{"formula": "Ca2Sn2S3I2", "sg": "P-3m1", "xc": "rev-vdW-DF2", "calculated least direct gap [eV]": 0.79}
{"formula": "Cs4TeS5", "sg": "Cm", "xc": "hybrid DFT (HSE06)", "calculated least direct gap [eV]": 2.27, "calculated band gap with spin-orbit coupling [eV]": 2.27}
{"formula": "Hg3(BF4)F", "sg": "P1", "xc": "optB86b-vdW", "calculated least direct gap [eV]": 2.12}
{"formula": "Ga(NH2)F2", "sg": "C2221", "xc": "HSE06+D3", "calculated least direct gap [eV]": 5.86, "density [g/cm³]": 4.20, "energy above competing phases [meV/atom]": 44}
{"formula": "As8O4", "sg": "I-42m", "xc": "hybrid DFT (HSE06)", "calculated least direct gap [eV]": 1.86}
{"formula": "Pb2ZrTiO6", "sg": "I4mm", "xc": "hybrid DFT (HSE06)", "calculated least direct gap [eV]": 3.87}
{"formula": "ZnTe4Cl4", "sg": "I-4", "xc": "hybrid DFT (HSE06)", "calculated least direct gap [eV]": 1.82}
{"formula": "Be2P2S6", "sg": "P-1", "xc": "r²SCAN+rVV10", "calculated least direct gap [eV]": 2.46}
{"formula": "CsNaO2", "sg": "P63/mmc", "xc": "DFT (r2SCAN)", "calculated least direct gap [eV]": 2.07}
{"formula": "alpha-BiB3O6", "sg": "C2", "experiment": "band gap = 4.55 eV (single crystal)", "xc": "hybrid DFT (HSE06)", "calculated least direct gap [eV]": 5.85, "calculated band gap with spin-orbit coupling [eV]": 4.92}
{"formula": "RbBr3", "sg": "P21", "xc": "DFT (r2SCAN)", "calculated least direct gap [eV]": 2.58}
{"formula": "PbHg2F6", "sg": "Immm", "xc": "hybrid DFT (HSE06)", "calculated least direct gap [eV]": 4.04}
{"formula": "Li2HPO4", "sg": "Pmn21", "xc": "hybrid DFT (HSE06)", "calculated least direct gap [eV]": 7.22}
{"formula": "Cs4RbAu2Cl3", "sg": "P2/m", "xc": "hybrid DFT (HSE06)", "calculated least direct gap [eV]": 2.86}
{"formula": "RbMo2SbO8", "sg": "P2/c", "xc": "r²SCAN+rVV10", "calculated least direct gap [eV]": 2.97}
{"formula": "Bi(NH3)2I3", "sg": "C2/m", "xc": "HSE06+D3", "calculated least direct gap [eV]": 1.18, "density [g/cm³]": 4.30, "energy above competing phases [meV/atom]": 45}
{"formula": "GeO2", "sg": "I-42d", "experiment": "GeO2 (rutile, P42/mnm): optical gap = 5.35 eV (direct-allowed transition)", "xc": "hybrid DFT (HSE06)", "calculated least direct gap [eV]": 6.03}
{"formula": "Ba2NbN3", "sg": "C2/c", "xc": "hybrid DFT (HSE06)", "calculated least direct gap [eV]": 2.93}
{"formula": "NaBaTeCl", "sg": "P4/nmm", "xc": "hybrid DFT (HSE06)", "calculated least direct gap [eV]": 3.55}
{"formula": "Li3SbBr6", "sg": "C2/m", "xc": "r²SCAN+rVV10", "calculated least direct gap [eV]": 2.87}
{"formula": "InAl4P5", "sg": "I-4", "xc": "hybrid DFT (HSE06)", "calculated least direct gap [eV]": 2.77}
{"formula": "K2PtP2", "sg": "Cmcm", "xc": "hybrid DFT (HSE06)", "calculated least direct gap [eV]": 1.37}
{"formula": "Sr(HF)2(HF2)F", "sg": "P1", "xc": "hybrid DFT (HSE06)", "calculated least direct gap [eV]": 9.55}
{"formula": "Pb2ZnMoO6", "sg": "R3m", "xc": "hybrid DFT (HSE06)", "calculated least direct gap [eV]": 3.36}